rhombohedral Mo-Co-Cu-Al compound MoCo<sub>2</sub>CuAl<sub>4</sub> in R-3m, rhombohedral by DFT-LDA -> enthalpy of formation -0.3 eV atom⁻¹
L10 AuCu in P4/mmm, tetragonal, +1.6% uniaxial strain along [110], other dimensions held by HSEsol -> theoretical band-gap energy 0.0 eV
LaZrN2 in R-3m, +2.25% biaxial strain in the (0001) plane by rev-vdW-DF2 -> near-Fermi-level density of states (DOS, window half-width ≈ 0.2 eV) 0.272 states/eV per atom, Fermi-surface average of v<sub>F</sub> 7.262 10⁵ m/s, strain energy 13.51 meV atom⁻¹, average of the two in-plane principal stresses (tension taken as positive) 6.594 GPa
orthorhombic potassium magnesium cadmium phosphide (KMg<sub>3</sub>CdP<sub>3</sub>) in Pmm2, orthorhombic by r2SCAN meta-GGA -> frequency of the lowest Γ-point optical mode (negative values denote imaginary frequencies) 37.06 cm^-1
tetragonal lanthanum titanium boride (LaTi<sub>2</sub>B<sub>2</sub>) in I4/mmm, tetragonal by GGA-PBEsol -> enthalpy of formation -0.1 eV atom⁻¹
orthorhombic lead carbide (Pb<sub>3</sub>C) in Cmme, orthorhombic by r2SCAN meta-GGA -> density 10.02 g/cm3, average nearest-neighbour interatomic distance 2.589 Å, unit-cell parameter a 6.539 Å, b 17.37 Å, c 3.696 Å, d<sub>avg</sub> (Pb site to first-shell neighbours) 3.273 Å
trigonal Ca-Mn-Bi compound CaMn<sub>2</sub>Bi<sub>2</sub> in P-3m1, trigonal by GGA-PBEsol (remark: not the ground state; doubtful) -> MCA energy (positive for easy-axis anisotropy) -0.889 meV atom⁻¹, magnetocrystalline anisotropy energy density (positive for an easy axis) -5.386 MJ/m³
Sc5Ni in C2/m, at 8 GPa by PET-OMat-S (machine-learned potential) -> average volume per atom 19 Å^3/atom
monoclinic Mo-Ir-Ni compound MoIr<sub>3</sub>Ni<sub>2</sub> in C2/m, monoclinic by MACE-MPA-0 (machine-learned potential) -> Voigt–Reuss–Hill shear modulus 126.9 GPa, Hill-averaged Young's modulus 332.9 GPa, Poisson's ratio (Voigt–Reuss–Hill average) 0.311, speed of sound (longitudinal, polycrystalline) 5.368 km s⁻¹, aggregate shear-wave velocity V<sub>S</sub> 2.810 km s⁻¹, Debye temperature from elastic constants 392.1 K
LaPtAl2 in Cmcm by GGA-PBEsol -> enthalpy of formation -0.9 eV atom⁻¹
tetragonal V-Ru compound V<sub>3</sub>Ru<sub>2</sub> in P4/mmm, tetragonal by r²SCAN+rVV10 -> near-Fermi-level density of states (DOS, window half-width ≈ 0.2 eV) 1.059 states/eV per atom
trigonal ordered GaTe<sub>0.5</sub>Se<sub>0.5</sub> in P3m1, trigonal, P3m1 order with 33% unlike pairs by GW (G0W0@r²SCAN) -> theoretical band-gap energy 1.3 eV; vs measured: GaTe0.5Se0.5 (alloy, monoclinic, C2/m): band gap = 1.8 eV (nanostructure, photoluminescence)